| Formula | Space group | Case | Theory | Remark | Calculated bandgap [eV] | measured |
|---|---|---|---|---|---|---|
| AlGaSSe$_{2}$ | Cc, No. 9 | - | HSE06 | - | 2.84 | - |
| cadmium indium sulfide CdIn$_{2}$S$_{4}$ | R3m, No. 160 | lattice parameters set to ZnIn$_{2}$S$_{4}$ values | HSE06+D3(BJ) | - | 0.53 | unstrained CdIn2S4 (Fd-3m): band gap 2.2 eV (single crystal, 0 K, electrical measurements) |
| C14H14Cl2N2O4Pt | C2/c | at 1.5 GPa | DD-r²SCANH | - | 4.77 | - |
| tungsten rhenium telluride WReTe$_{4}$ | Pmmn, No. 59 | - | HSE06 | - | 0.00 | - |
| SnPb$_{3}$Se$_{2}$Te$_{2}$ | Cmmm, No. 65 | - | v2-sregTM | - | 0.00 | - |
| B$_{7}$N$_{4}$P$_{3}$ | I-4m2, No. 119 | under uniaxial strain of +2% in the [100] direction | mBJ | - | 1.58 | - |
| ZnBiAlSeTe$_{3}$ | P1, No. 1 | - | HSE06 | - | 1.00 | - |
| manganese boride Mn$_{5}$B$_{2}$ | C2/c, No. 15 | under uniaxial strain of +3% in the [010] direction | PBEsol | - | 0.00 | - |
| intermetallic SrLi$_{2}$Ag | Cmcm, No. 63 | - | HSE06 | - | 0.00 | - |
| Ba$_{3}$SrGe$_{2}$O$_{6}$ | P-3m1, No. 164 | +1% (10-10) biaxial strain | r²SCAN | - | 2.61 | - |
| PuSi2 | P6/mmm | - | rMS-RPBEl | not the ground state | 0.00 | - |
| SiN$_{2}$ | Pa-3, No. 205 | +2.4% (001) biaxial strain, out-of-plane dimension fixed | mBJ | - | 5.99 | - |